DFT results

Calculations on ZrIr2Pd (P4/mmm) (on the lattice of ZrIr2Ni) with HSE yield a lowest zone-center optical phonon frequency (negative if imaginary) of 148.0 cm⁻¹. With BEEF-vdW, we obtain for trigonal Cd2S2TeZn (P3m1) a bulk modulus B_0 of 44 GPa. With GGA-PBEsol, we obtain for tetragonal Hf3Si2 (P4/mbm) (-0.5% isotropic strain within the (001) plane) a calculated E_g of 0.0 eV. With DFT-LDA, we obtain for Al2InP3 (P6322) an average volume per atom of 17 Å³/atom. Calculations on cubic GaPtW6 (Pm-3) with PET-OMat-S (machine-learned potential) yield a Hill-averaged shear modulus G_H of 103.2 GPa, a Hill-averaged Young's modulus of 273.0 GPa, an elastic constant C11 of 470.5 GPa, an elastic constant C12 of 150.9 GPa, an elastic constant C44 of 76.40 GPa and a ν_VRH of 0.323. Calculations on tetragonal BeMgO4Zn2 (I-42m) with GGA-PBEsol yield a calculated lowest direct band-gap energy E_dir of 2.153 eV. Calculations on C15 Co2Nb with GGA-PBEsol yield an electronic density of states near the Fermi level (within about 0.2 eV) of 1.573 states/eV per atom. Calculations on orthorhombic GdInPd2 (Immm) with HISS yield an average volume per atom of 20 Å³/atom. As measured, GdInPd2 (Fm-3m) has a volume of 19.27 Å³/atom (diffraction).